{"compound": "Mn2IrAl2B2", "space_group": "Cmmm", "method": "SevenNet-0 (machine-learned potential)", "remark": "doubtful: it relaxed to a cell whose proportions differ from the given one's by over 8%; without LO-TO splitting", "highest zone-center phonon [cm⁻¹]": 707}
{"compound": "C6H8N2", "space_group": "P21/c", "method": "SevenNet-0+D3(BJ) (machine-learned potential)", "formation energy [eV per atom]": -0.2}
{"compound": "Se2S", "space_group": "P21", "system": "-3.6% biaxial strain in the (001) plane, other dimensions held", "method": "HSE06+D3", "calculated smallest direct gap [eV]": 2.464, "hole mass (harmonic mean over directions) [m_e]": 1.134, "energy relative to the unstrained cell [meV/atom]": 3.683, "mean in-plane stress, positive in tension [GPa]": -0.546}
{"compound": "Au2InSb2", "space_group": "P63/mmc", "method": "rSCAN", "remark": "doubtful", "density of states within about 0.2 eV of the Fermi level [states/eV per atom]": 0.350}
{"compound": "PbSnZnSe3", "space_group": "P21/m", "method": "hybrid DFT (HSE06)", "calculated smallest direct gap [eV]": 1.472}
{"compound": "YScAl2N4", "space_group": "I-4m2", "method": "hybrid DFT (HSE06)", "onset of strong absorption (10 per μm) [eV]": 3.760, "reflectance at 589 nm [%]": 19.67, "refractive index at 589 nm": 2.594, "extinction coefficient at 589 nm": 0.001, "refractive index at 193 nm": 2.616, "extinction coefficient at 193 nm": 1.049}
{"compound": "ScLaRu2O6", "space_group": "C2/m", "method": "DFT (r2SCAN)", "volume [Å³ per atom]": 12}
{"compound": "ZnCuAl4O8", "space_group": "F-43m", "system": "at 8 GPa", "method": "DFT-PBEsol", "density of states within about 0.4 eV of the Fermi level [states/eV per atom]": 0.242, "spin polarisation near the Fermi level [%]": -78.14, "largest spin moment on one atom [μB]": 0.606}
{"compound": "Ca3Ga2O6", "space_group": "R-3c", "method": "SevenNet-0+D3(BJ) (machine-learned potential)", "remark": "without LO-TO splitting", "highest zone-center phonon [cm⁻¹]": 711}
{"compound": "CaLaGaSn", "space_group": "Amm2", "method": "DFT-PBEsol", "bulk modulus [GPa]": 52}
{"compound": "Pd6AlBi", "space_group": "Amm2", "method": "DFT (LDA)", "density of states within about 0.4 eV of the Fermi level [states/eV per atom]": 0.462}
{"compound": "LaLuO3", "space_group": "P3m1", "method": "HSE06@PBE", "calculated band gap [eV]": 6.0, "measured": "LaLuO3 (perovskite, Pnma): optical gap 5.6 eV"}
{"compound": "Al3SbSeS2", "space_group": "Cm", "system": "on the lattice of Al3AsSeS2", "method": "rev-vdW-DF2", "density of states within about 0.2 eV of the Fermi level [states/eV per atom]": 0.433}
{"compound": "Ag5NiSn2", "space_group": "R3m", "method": "OFR2", "remark": "doubtful: it includes the strain energy of another functional's geometry", "formation energy [eV per atom]": 0.1}
{"compound": "Cu2HgSnSSe3", "space_group": "Amm2", "method": "DFT (r2SCAN)", "reflectance at 589 nm [%]": 27.94, "refractive index at 589 nm": 2.903, "extinction coefficient at 589 nm": 0.938, "refractive index at 193 nm": 2.126, "extinction coefficient at 193 nm": 1.816}
{"compound": "CO2", "space_group": "Pnma", "system": "at 1 GPa", "method": "rev-vdW-DF2", "volume [Å³ per atom]": 13, "measured": "CO2 (Pa-3) at ambient pressure: volume 14.82 Å³/atom (150 K, diffraction)"}
{"compound": "ordered Cd0.5Zn0.5Te", "space_group": "Pna21", "system": "-3.6% uniaxial strain along [001]", "method": "PET-OMat-S (machine-learned potential)", "volume [Å³ per atom]": 32}
{"compound": "InLaAu2Zn2", "space_group": "C2/m", "method": "DFT-PBEsol", "remark": "doubtful: it relaxed to a cell whose proportions differ from the given one's by over 8%", "density of states within about 0.2 eV of the Fermi level [states/eV per atom]": 0.514, "shear modulus (Hill average) [GPa]": 29.11, "Young's modulus (Hill average) [GPa]": 78.76, "elastic constant C11 [GPa]": 149.2, "elastic constant C12 [GPa]": 81.29, "elastic constant C13 [GPa]": 68.33}
{"compound": "CoAg4Cu3", "space_group": "P3m1", "system": "+0.75% biaxial strain in the (10-10) plane", "method": "PBEsol+DMFT", "largest lasting moment of a d shell in the paramagnet [μB]": 1.656, "largest instantaneous moment of a d shell [μB]": 1.859}
{"compound": "Ta5Mo3", "space_group": "P4/mmm", "method": "OFR2", "density of states within about 0.2 eV of the Fermi level [states/eV per atom]": 0.931}
{"compound": "RbAuCl4", "space_group": "P21/c", "method": "DFT-PBEsol", "calculated smallest direct gap [eV]": 1.405}
{"compound": "half-Heusler ErNiSb", "space_group": "F-43m", "method": "MS1", "density of states within about 0.2 eV of the Fermi level [states/eV per atom]": 1.770, "mean Fermi velocity [10⁵ m/s]": 0.188, "spin polarisation near the Fermi level [%]": -98.83, "largest spin moment on one atom [μB]": 2.849}
{"compound": "Nb4Mo8IrRh3", "space_group": "Cm", "system": "+3% biaxial strain in the (001) plane, other dimensions held", "method": "SevenNet-0 (machine-learned potential)", "energy relative to the unstrained cell [meV/atom]": 47.88, "mean in-plane stress, positive in tension [GPa]": 14.73}
{"compound": "B8 AlP", "system": "-0.75% biaxial strain in the (11-20) plane", "method": "DFT (r2SCAN)", "density of states within about 0.2 eV of the Fermi level [states/eV per atom]": 0.117, "energy relative to the unstrained cell [meV/atom]": 1.319, "mean in-plane stress, positive in tension [GPa]": -1.783}